Calculated properties

Within r2SCAN, Rh2Sb3Y3 [I4/mmm] is found to have an atomic volume of 24.2 Å³ per atom.

Cu5Mn2Ni [P4/mmm] was studied in r2SCAN, where its atomic volume equals 12.1 Å³ per atom.

Within r2SCAN, Ho2O12S3 [Pbcn] is found to have an atomic volume of 16.1 Å³ per atom.

CoGaSb2 [Cm] was studied in r²SCAN+rVV10, where its atomic volume equals 20.7 Å³ per atom.

FeO3V [P-1] was studied in r²SCAN+U, where its atomic volume equals 11.1 Å³ per atom.

Within r2SCAN, Cr4Cu3MnO12 [Im-3] is found to have an atomic volume of 9.3 Å³ per atom.

Within r2SCAN, cubic perovskite CsGeI3 is found to have an atomic volume of 41.9 Å³ per atom. In the lab, CsGeI3 (R3m) shows a volume of 42.79 Å³/atom (293 K, diffraction).

Within r²SCAN+rVV10, Tm5OsTe4 [I4/m] is found to have an atomic volume of 27.8 Å³ per atom.

Within r2SCAN, B18C2Ti11 [P-6m2] is found to have an atomic volume of 8.7 Å³ per atom.

AlGeZr6 [P4/mbm] was studied in r2SCAN, where its atomic volume equals 21.3 Å³ per atom.

Within PBEsol, Al3FeMn2 [P-3m1] is found to have an atomic volume of 12.1 Å³ per atom.

S3Sn4Te [Pm-3m] was studied in r²SCAN+rVV10, where its atomic volume equals 26.3 Å³ per atom.

Within r2SCAN, Ge2Ru2Sc [I4/mmm] is found to have an atomic volume of 16.8 Å³ per atom.

Within r2SCAN, dolomite-type B2MgO6Sn is found to have an atomic volume of 9.6 Å³ per atom. Measurements on it find a volume of 9.55 Å³/atom (diffraction).

B8Ta4V5 [I4/m] was studied in r2SCAN, where its atomic volume equals 10.4 Å³ per atom.

Within r2SCAN, Ge3N4 [R-3m] is found to have an atomic volume of 11.2 Å³ per atom.

Ge5Te3 [R-3m] was studied in r²SCAN+rVV10, where its atomic volume equals 27.2 Å³ per atom.

AgBF5 [P4/n] was studied in r²SCANh, where its atomic volume equals 12.6 Å³ per atom. In experiments on AgBF5 (P4/n), the volume is 12.86 Å³/atom (diffraction).

Within r2SCAN, Li2CdGe [P-3m1] is found to have an atomic volume of 18.5 Å³ per atom.

Cs12TiPb5Sn3S4 [P1] was studied in r²SCAN+rVV10, where its atomic volume equals 44.4 Å³ per atom.

Within r²SCAN+U, CrDyGeO5 [Pbam] is found to have an atomic volume of 11.0 Å³ per atom.

Within r²SCAN+rVV10, As4Mg3Sb2 [R-3m] is found to have an atomic volume of 25.2 Å³ per atom.

AlGa2Ho4Si2 [Amm2] was studied in r2SCAN, where its atomic volume equals 21.3 Å³ per atom.

Within r2SCAN, Al2Co [C2/m] is found to have an atomic volume of 13.2 Å³ per atom.

NdNiSb [F-43m] was studied in r2SCAN, where its atomic volume equals 22.8 Å³ per atom.

Within r2SCAN, CuAlO2 [Pna21] is found to have an atomic volume of 11.0 Å³ per atom. In the lab, CuAlO2 (R-3m) shows a volume of 10.04 Å³/atom (diffraction).

Fe5In3O12 [P-31m] was studied in r²SCAN+U, where its atomic volume equals 11.5 Å³ per atom.

Within r2SCAN, GePt [P213] is found to have an atomic volume of 16.5 Å³ per atom. As measured, GePt (Pnma) has a volume of 16.08 Å³/atom (diffraction).

1T'-TaTe2 [C2/m] (no spin) was studied in r²SCAN+rVV10, where its atomic volume equals 26.7 Å³ per atom. Measurements on TaTe2 (C2/m) find a volume of 26.32 Å³/atom (diffraction).

Ag4S3Zn [P21] was studied in r²SCAN+rVV10, where its atomic volume equals 18.7 Å³ per atom.

Within r²SCAN+rVV10, In2Se5Si [P21/c] is found to have an atomic volume of 28.7 Å³ per atom.

N4SnSr2Zn2 [R-3m] was studied in r2SCAN, where its atomic volume equals 13.9 Å³ per atom.